Calculated properties

Within PBEsol, FePtNi in I4mm (+0.8% biaxial strain in the (110) plane) (remark: without LO-TO splitting) is found to have a highest zone-center phonon frequency of 281 cm⁻¹.
Within HISS, Cd<sub>2</sub>Si<sub>2</sub>P<sub>3</sub>Sb in C2 is found to have a calculated band gap of 1.74 eV.
Experiment gives MgCu2O3 (Pmmn) a band gap of 1.0 eV. Within HSE06, güggenite (MgCu<sub>2</sub>O<sub>3</sub>) is found to have a calculated band gap of 0.00 eV.
Within GLLB-SC, AgAlO<sub>2</sub> in I-42d is found to have a calculated smallest direct gap of 2.550 eV.
WMnAl in I4mm was studied in PBEsol, where its density of states within about 0.2 eV of the Fermi level equals 0.422 states/eV per atom, its mean Fermi velocity equals 3.384 10⁵ m/s, its shear modulus (Hill average) equals 122.9 GPa, its Young's modulus (Hill average) equals 311.1 GPa, its elastic constant C11 equals 395.8 GPa and its elastic constant C12 equals 123.2 GPa.
Within PBEsol, Nb<sub>2</sub>N in R-3m (under 8 GPa pressure) is found to have a volume of 13.0 Å³ per atom.
In experiments on unstrained Li3CeBi2 (P-3m1), the volume is 23.63 Å³/atom (200 K, diffraction). Within PET-OMat-S (machine-learned potential), Li₃CeBi₂ in P-3m1, no. 164 ((10-10) plane strained biaxially by +0.75%) is found to have a volume of 24.5 Å³ per atom.
Within LDA, TiTaPtAl<sub>3</sub> in Amm2 is found to have a calculated band gap of 0.00 eV.
Within WC+SOC, LuSc<sub>2</sub>S<sub>3</sub> in P-3m1 is found to have a density of states within about 0.2 eV of the Fermi level of 0.493 states/eV per atom.
Within PET-MAD-S 1.6+D3(BJ) (machine-learned potential), F in R-3m (remark: without LO-TO splitting) is found to have a highest zone-center phonon frequency of 1004 cm⁻¹.
Ti<sub>4</sub>SnPN<sub>2</sub> in P-6m2 was studied in r2SCAN, where its lattice constant a equals 3.135 Å, its lattice constant c equals 12.45 Å, its density equals 5.785 g/cm³ and its mean distance to the nearest neighbour equals 2.264 Å.
zinc-blende GaAs (shear strain of +4.5% between the [001] and [110] directions) was studied in PBEsol, where its energy relative to the unstrained cell equals 7.869 meV/atom and its shear stress equals 2.469 GPa.
Within r2SCAN, CaIrSn in P4/nmm (+1.5% (001) biaxial strain) is found to have a strain normal to the (001) plane of -1.022 %.
Within OFR2, Cd<sub>2</sub>B in P-3m1 is found to have a volume of 16.1 Å³ per atom.
Y<sub>2</sub>VAu<sub>3</sub> in R-3m was studied in HSE06, where its net magnetic moment equals 0.74 μB per atom.
KLi<sub>4</sub>CuO<sub>2</sub>Se in P4/mmm was studied in RS-DDH, where its calculated band gap equals 3.50 eV.